We ran PET-OMat-S (machine-learned potential) on rhombohedral CSi11 [R3, No. 146] and found that its shear modulus (Hill average) is 63.13 GPa, its Young's modulus (Hill average) is 154.8 GPa, its elastic constant C11 is 183.5 GPa, its elastic constant C12 is 55.25 GPa, its elastic constant C13 is 39.66 GPa and its elastic constant C33 is 211.8 GPa. When hexagonal Li8TiO6 [P63cm, No. 185] is calculated with LDA, the shear modulus (Hill average) is 53.66 GPa, the Young's modulus (Hill average) is 133.1 GPa, the elastic constant C11 is 150.7 GPa, the elastic constant C12 is 57.84 GPa and the elastic constant C13 is 51.42 GPa. We ran GGA-PBE on orthorhombic GaAlSbBi [Pmm2, No. 25] and found that its shear modulus (Hill average) is 23.61 GPa, its Young's modulus (Hill average) is 59.58 GPa, its longitudinal speed of sound in a polycrystal is 3.618 km/s, its transverse speed of sound in a polycrystal is 2.056 km/s and its elastic Debye temperature is 214.8 K. We ran MACE-MPA-0 (machine-learned potential) on trigonal AlCu2InO4 [P-3m1, No. 164] and found that its shear modulus (Hill average) is 42.74 GPa, its Young's modulus (Hill average) is 115.6 GPa, its elastic constant C11 is 172.8 GPa, its elastic constant C12 is 81.48 GPa, its elastic constant C13 is 87.90 GPa and its elastic constant C33 is 378.4 GPa. When cubic Ca3CSe [Pm-3m, No. 221] is calculated with LDA (remark: doubtful), the shear modulus (Hill average) is 43.60 GPa, the Young's modulus (Hill average) is 102.7 GPa, the elastic constant C11 is 131.4 GPa, the elastic constant C12 is 14.01 GPa, the elastic constant C44 is 35.68 GPa and the Poisson's ratio (Hill average) is 0.178. We ran r²SCAN on rutile GeO2 [P42/mnm, No. 136] and found that its shear modulus (Hill average) is 151.9 GPa, its Young's modulus (Hill average) is 380.1 GPa, its elastic constant C11 is 341.8 GPa, its elastic constant C12 is 188.2 GPa and its elastic constant C13 is 177.3 GPa. When it is measured, the shear modulus is 150 GPa (tetragonal), the Young's modulus is 378 GPa (tetragonal), the C11 is 337.2 GPa (rutile structure, 298 K), the C12 is 188.2 GPa (single crystal, ultrasonics) and the C13 is 187.4 GPa (rutile structure, 298 K). When tetragonal Sr2AlNbO6 [P4/mmm, No. 123] is calculated with MACE-MPA-0 (machine-learned potential), the shear modulus (Hill average) is 97.29 GPa, the Young's modulus (Hill average) is 242.2 GPa, the elastic constant C11 is 316.9 GPa, the elastic constant C12 is 94.00 GPa, the elastic constant C13 is 95.06 GPa and the elastic constant C33 is 235.2 GPa. When hexagonal KBeSb [P63/mmc, No. 194] is calculated with PET-MAD-S 1.6 (machine-learned potential), the shear modulus (Hill average) is 25.09 GPa, the Young's modulus (Hill average) is 59.95 GPa, the Poisson's ratio (Hill average) is 0.195, the longitudinal speed of sound in a polycrystal is 4.422 km/s, the transverse speed of sound in a polycrystal is 2.723 km/s and the elastic Debye temperature is 295.3 K. When monoclinic MgHgW2O8 [P2, No. 3] is calculated with PET-OMat-S (machine-learned potential), the shear modulus (Hill average) is 40.37 GPa, the Young's modulus (Hill average) is 108.5 GPa, the Poisson's ratio (Hill average) is 0.344, the longitudinal speed of sound in a polycrystal is 4.650 km/s, the transverse speed of sound in a polycrystal is 2.268 km/s and the elastic Debye temperature is 325.1 K. When MgCd2Te3 [P3m1] is calculated with PET-OMat-S (machine-learned potential), the shear modulus (Hill average) is 12.37 GPa, the Young's modulus (Hill average) is 33.23 GPa, the elastic constant C11 is 55.76 GPa, the elastic constant C12 is 27.43 GPa, the elastic constant C13 is 23.37 GPa and the elastic constant C33 is 57.37 GPa. We ran vdW-DF2 on trigonal ordered Mg0.5Cd0.5Se [P3m1, No. 156] and found that its shear modulus (Hill average) is 15.83 GPa, its Young's modulus (Hill average) is 41.95 GPa, its elastic constant C11 is 62.16 GPa, its elastic constant C12 is 31.31 GPa and its elastic constant C13 is 25.31 GPa. When NiAs-type MgTe [P63/mmc, No. 194] is calculated with PET-OMat-S (machine-learned potential), the shear modulus (Hill average) is 21.69 GPa, the Young's modulus (Hill average) is 56.29 GPa and the energy relative to the wurtzite structure is 54.63 meV/atom.